{"formula": "monoclinic Ba₃GeN", "sg": "C2/m, monoclinic", "xc": "r2SCAN+rVV10", "bulk modulus B [GPa]": 26}
{"formula": "rhombohedral CoSnO₃", "sg": "R3c, rhombohedral", "xc": "r2SCAN+U", "net magnetization [Bohr magnetons per atom]": 0.00}
{"formula": "monoclinic AgOs₂O₂Br₆", "sg": "Cm, monoclinic", "xc": "r2SCAN+rVV10", "small-sphere absorption in water over the 400–700 nm range [μm²/μm³]": 22, "small-sphere absorption in water over the 700–1350 nm range [μm²/μm³]": 5.5}
{"formula": "tetragonal YFeGa₅", "sg": "P4/mmm, tetragonal", "xc": "DFT-r2SCAN", "density of states at the Fermi level [per eV per atom]": 0.25}
{"formula": "γ-LiFeO2", "sg": "I41/amd", "measured": "LiFeO2 (alloy, Fm-3m): Debye temperature 592 K (calorimetric, T³ term of low-temperature heat capacity)", "xc": "r2SCAN+U", "K/μ": 1.55, "longitudinal sound velocity [km s⁻¹]": 7.69, "transverse speed of sound [km s⁻¹]": 4.53, "mean sound speed [km s⁻¹]": 5.02, "Debye temperature [K]": 720, "amorphous limit of the lattice thermal conductivity [W/m·K]": 2.2}
{"formula": "Y3Rh2PdSn3", "sg": "P-62m", "xc": "DFT-r2SCAN", "elastic constant C11 [GPa]": 179, "elastic constant C12 [GPa]": 63.0, "elastic constant C13 [GPa]": 97.6, "elastic constant C33 [GPa]": 123, "elastic constant C44 [GPa]": 60.6}
{"formula": "cubic TaFeRuAl", "sg": "F4̄3m, cubic", "xc": "DFT-r2SCAN", "formation energy from the elements [eV atom⁻¹]": -0.53}
{"formula": "trigonal BiMn₂O₆", "sg": "P3̄1m, trigonal", "xc": "r2SCAN+U", "occupation n_6s per Bi atom": 1.4, "bismuth 6s band centre (filled states only, valence band top at zero) [eV]": -8.94, "occupation n_6p per Bi atom": 1.1, "bismuth 6p band centre (filled states only, valence band top at zero) [eV]": -4.83, "occupation n_3d per Mn atom": 4.8, "manganese 3d band centre (filled states only, valence band top at zero) [eV]": -4.32}